Calculated properties

r2SCAN meta-GGA predicts that bismuth substituting for sulfur in LuNaS<sub>2</sub> (R-3m) (1 out of 14) has a computed widest gap near the Fermi level of 1.478 eV and a computed gap between filled and empty levels of 0.000 eV.
HSEsol gives rocksalt PbTe (Fm-3m) a computed widest gap near the Fermi level of 1.176 eV and a computed gap between filled and empty levels of 1.176 eV. Experimentally, it has a band gap of 0.31 eV (direct).
LAK predicts that a neutral oxygen interstitial in rutile-type O<sub>2</sub>Zr (simulation box of 24 atoms) has a computed widest gap near the Fermi level of 4.245 eV and a computed gap between filled and empty levels of 4.245 eV. Measurements on undoped O2Zr (P21/c) find a band gap of 5.5 eV.
DFT (PBE) predicts that carbon substituting for nitrogen (site 1 of 3) in AlGa<sub>5</sub>N<sub>6</sub> (P31m) (5.56% C doping) (remark: doubtful: the moment doesn't fit the electron count, so bands are partly filled on this k-mesh) has a computed widest gap near the Fermi level of 1.980 eV and a computed gap between filled and empty levels of 0.000 eV.
r²SCAN0 predicts that MoSe<sub>7</sub>TeW<sub>3</sub> (Cm) has a computed widest gap near the Fermi level of 2.099 eV and a computed gap between filled and empty levels of 2.099 eV.
PBE+D3(BJ) gives a neutral selenium interstitial in Sb<sub>2</sub>SeTe<sub>2</sub> (P1) (simulation box of 30 atoms) a computed widest gap near the Fermi level of 0.256 eV and a computed gap between filled and empty levels of 0.256 eV. In experiments on undoped Sb2SeTe2 (alloy, R-3m), the band gap is 0.38 eV (4.2 K, infrared transmission).
revPBE predicts that arsenic substituting for tellurium (site 3 of 5) in Cd<sub>3</sub>Mn<sub>2</sub>Te<sub>5</sub> (Cm) (1 out of 15) has a computed widest gap near the Fermi level of 0.277 eV and a computed gap between filled and empty levels of 0.000 eV.
r2SCAN meta-GGA gives Bi substituting for Ca in SrCaTi2O6 (I-42m) (1 in 4) a computed widest gap near the Fermi level of 2.762 eV and a computed gap between filled and empty levels of 0.000 eV.
HSE06@PBE predicts that phosphorus substituting for oxygen (next to 2 Al and 2 Lu) in AlLuO<sub>3</sub> (R32) (16.7% P doping) has a computed widest gap near the Fermi level of 1.817 eV, a computed gap between filled and empty levels of 1.379 eV, a net spin moment of the cell of 1 μB and a largest spin moment on one atom of 0.281 μB.
HSE06@PBE gives a neutral missing selenium atom (site 3 of 3) in In<sub>4</sub>SSe<sub>3</sub> (P3m1) (simulation box of 32 atoms) a computed widest gap near the Fermi level of 0.822 eV and a computed gap between filled and empty levels of 0.822 eV.
SCAN predicts that Bi<sub>2</sub>O<sub>2</sub>S (I4/mmm) has a computed widest gap near the Fermi level of 1.060 eV and a computed gap between filled and empty levels of 1.060 eV.
PBE+rVV10L predicts that Cl<sub>4</sub>Cs<sub>3</sub>Rb (Cmmm) has a computed widest gap near the Fermi level of 4.847 eV and a computed gap between filled and empty levels of 4.847 eV.
B3LYP gives AlInSe<sub>4</sub>Zn (I-4) a computed widest gap near the Fermi level of 3.004 eV and a computed gap between filled and empty levels of 3.004 eV.
DFT (PBEsol) predicts that Y2Sc2InN5 (C2/m) has a computed widest gap near the Fermi level of 0.690 eV and a computed gap between filled and empty levels of 0.690 eV.
HSE06 hybrid DFT gives a neutral missing oxygen atom in Cl<sub>2</sub>H<sub>4</sub>MgO<sub>2</sub> (C2/m) (simulation box of 36 atoms) a computed widest gap near the Fermi level of 6.907 eV and a computed gap between filled and empty levels of 6.907 eV.
HSE06@PBE predicts that a neutral O interstitial in Y4SeSTe4 (Imm2) (30-atom cell) has a computed widest gap near the Fermi level of 1.390 eV and a computed gap between filled and empty levels of 1.390 eV.
HSE06@PBE predicts that Cd<sub>2</sub>Mg<sub>2</sub>SeTe<sub>3</sub> (C2) has a computed widest gap near the Fermi level of 2.141 eV and a computed gap between filled and empty levels of 2.141 eV.
HSE03 predicts that a neutral hafnium-on-zirconium antisite defect in a sheet of Hf<sub>2</sub>S<sub>5</sub>SeZr (simulation box of 36 atoms) has a computed widest gap near the Fermi level of 1.593 eV and a computed gap between filled and empty levels of 1.593 eV.
AM05 gives the Sc_Ca defect (next to 1 Ge and 3 Si) in Ca2 Ge1 Si1 Sr2 (Pmn2₁, No. 31) (sublattice concentration 1/8) a computed widest gap near the Fermi level of 0.379 eV and a computed gap between filled and empty levels of 0.000 eV.
DFT (PBEsol) gives a neutral F interstitial in alpha-LiAlO2 (R-3m) (under -0.75% of biaxial strain in the (0001) plane ({111} on the underlying cubic axes), 28-atom cell) a computed widest gap near the Fermi level of 4.747 eV and a computed gap between filled and empty levels of 1.190 eV.
RPBE predicts that a sheet of GeBi2Te4 (under +1% of biaxial strain in its plane) has a computed widest gap near the Fermi level of 0.933 eV and a computed gap between filled and empty levels of 0.933 eV.
optB86b-vdW predicts that GeO<sub>8</sub>Si<sub>3</sub> (Cmmm) has a computed widest gap near the Fermi level of 3.598 eV and a computed gap between filled and empty levels of 3.598 eV.
HSE06 hybrid DFT gives Mg<sub>2</sub>O<sub>5</sub>Zn<sub>3</sub> (Imm2) a computed widest gap near the Fermi level of 3.127 eV and a computed gap between filled and empty levels of 3.127 eV. In experiments on Zn0.6Mg0.4O (alloy, wurtzite, P63mc), the optical gap is 4.35 eV (film, 298 K, direct-gap plot, excitonic edge, barrier layer, optical transmittance).
HSE06@PBE gives a neutral missing nitrogen atom (site 1 of 4) in AlB<sub>3</sub>N<sub>4</sub> (Pm) (simulation box of 32 atoms) a computed widest gap near the Fermi level of 2.180 eV, a computed gap between filled and empty levels of 1.106 eV, a net spin moment of the cell of 1 μB and a largest spin moment on one atom of 0.053 μB.